DFT results

| compound | symmetry | experiment | theory | remark | result |
|---|---|---|---|---|---|
| OsMoCl8 | P2 | - | r²SCAN+U | - | maximum local magnetic moment 1.86 μB; saturation magnetic polarisation Js 0.00 T; E(lowest non-FM order) − E(FM) -39.4 meV per magnetic atom |
| NiNb2O6 | P42/mnm | - | r²SCAN+U | the magnetic order is undecided | maximum local magnetic moment 1.71 μB; saturation magnetic polarisation Js 0.23 T; E(lowest non-FM order) − E(FM) 0.0 meV per magnetic atom |
| MgFeAs | #62 | - | r²SCAN | - | maximum local magnetic moment 2.78 μB; saturation magnetic polarisation Js 0.00 T; magnitude of the spin polarization at the Fermi level 0.0 %; E(lowest non-FM order) − E(FM) -37 meV per magnetic atom |
| CoNbF6 | #2 | - | r²SCAN+U | - | maximum local magnetic moment 2.62 μB; saturation magnetic polarisation Js 0.00 T; E(lowest non-FM order) − E(FM) -2 meV per magnetic atom |
| RbCrBr3 | #14 | - | r²SCAN+rVV10 | - | maximum local magnetic moment 3.52 μB; saturation magnetic polarisation Js 0.00 T; E(lowest non-FM order) − E(FM) -3.1 meV per magnetic atom |
| Ca2ReTcO6 | #4 | - | r²SCAN | - | maximum local magnetic moment 1.19 μB; saturation magnetic polarisation Js 0.00 T |
| Ni2O(SO4) | I41/amd | - | PBE+U | - | maximum local magnetic moment 1.71 μB; saturation magnetic polarisation Js 0.00 T; E(lowest non-FM order) − E(FM) -3 meV per magnetic atom |
| Li7Mn3N6 | P-31m | - | r²SCAN | the magnetic order is undecided | maximum local magnetic moment 3.05 μB; saturation magnetic polarisation Js 0.00 T; magnitude of the spin polarization at the Fermi level 0.0 %; E(lowest non-FM order) − E(FM) -71 meV per magnetic atom |
| full-Heusler Rh2MnSi | - | - | r²SCAN | - | maximum local magnetic moment 3.82 μB; saturation magnetic polarisation Js 1.11 T; magnitude of the spin polarization at the Fermi level 85 %; E(lowest non-FM order) − E(FM) 50 meV per magnetic atom |
| cubic Sr2CrSbO6 | - | Sr2CrSbO6 (P-1): ordered moment 2.368 μB (for Cr, 2 K, neutron powder diffraction) | PBE | - | maximum local magnetic moment 2.34 μB; saturation magnetic polarisation Js 0.00 T; E(lowest non-FM order) − E(FM) -10 meV per magnetic atom |
| YFe2 | #194 | YFe2 (Fd-3m): saturation moment per atom 0.97 μB; YFe2 (MgCu2 type, Fd-3m): ordered moment 1.77 μB (for Fe) | PBE | - | maximum local magnetic moment 2.04 μB; saturation magnetic polarisation Js 0.79 T; magnitude of the spin polarization at the Fermi level 34 %; E(lowest non-FM order) − E(FM) 48 meV per magnetic atom |
| NiCo2O3 | P-3m1 | - | r²SCAN+U | - | maximum local magnetic moment 2.59 μB; saturation magnetic polarisation Js 0.00 T; E(lowest non-FM order) − E(FM) -81 meV per magnetic atom |
| CoFeVO4 | #74 | - | r²SCAN+U | - | maximum local magnetic moment 3.72 μB; saturation magnetic polarisation Js 0.00 T; E(lowest non-FM order) − E(FM) -150 meV per magnetic atom |
| MnTcI2Br4 | C2 | - | r²SCAN+U | - | maximum local magnetic moment 4.53 μB; saturation magnetic polarisation Js 0.00 T; E(lowest non-FM order) − E(FM) -14 meV per magnetic atom |
| ScCrP | #129 | - | r²SCAN | - | maximum local magnetic moment 2.92 μB; saturation magnetic polarisation Js 0.00 T; magnitude of the spin polarization at the Fermi level 0.0 %; E(lowest non-FM order) − E(FM) -392 meV per magnetic atom |
| Cs3Co2Fe2O8 | C2 | - | r²SCAN+U | - | maximum local magnetic moment 3.55 μB; saturation magnetic polarisation Js 0.04 T; E(lowest non-FM order) − E(FM) -468 meV per magnetic atom |
| K2Ni3F9 | P-3m1 | - | r²SCAN | - | maximum local magnetic moment 1.86 μB; saturation magnetic polarisation Js 0.00 T; magnitude of the spin polarization at the Fermi level 1 %; E(lowest non-FM order) − E(FM) -33 meV per magnetic atom |
| CoFeF6 | P2/m | - | r²SCAN+U | - | maximum local magnetic moment 4.06 μB; saturation magnetic polarisation Js 0.00 T; E(lowest non-FM order) − E(FM) -208 meV per magnetic atom |
| La3Br2 | #164 | - | r²SCAN+rVV10 | the magnetic order is undecided | maximum local magnetic moment 0.22 μB; saturation magnetic polarisation Js 0.00 T; magnitude of the spin polarization at the Fermi level 0.0 %; E(lowest non-FM order) − E(FM) 0.0 meV per magnetic atom |
| Lu5YCr2O12 | #1 | - | PBEsol | - | maximum local magnetic moment 2.40 μB; saturation magnetic polarisation Js 0.00 T; E(lowest non-FM order) − E(FM) -1 meV per magnetic atom |
| SrLaNi2O4 | I4/mmm | - | r²SCAN | the magnetic order is undecided | maximum local magnetic moment 0.56 μB; saturation magnetic polarisation Js 0.00 T; magnitude of the spin polarization at the Fermi level 0.0 %; E(lowest non-FM order) − E(FM) -2 meV per magnetic atom |
| Cr2AlC MAX phase | P63/mmc | - | r²SCAN | - | maximum local magnetic moment 1.32 μB; saturation magnetic polarisation Js 0.00 T; magnitude of the spin polarization at the Fermi level 0.0 %; E(lowest non-FM order) − E(FM) -75 meV per magnetic atom |
| K2CrO2 | Immm | - | r²SCAN | - | maximum local magnetic moment 2.86 μB; saturation magnetic polarisation Js 0.00 T; E(lowest non-FM order) − E(FM) -22 meV per magnetic atom |
| Co7O12 | R-3 | - | r²SCAN+rVV10 | - | maximum local magnetic moment 2.71 μB; saturation magnetic polarisation Js 0.50 T |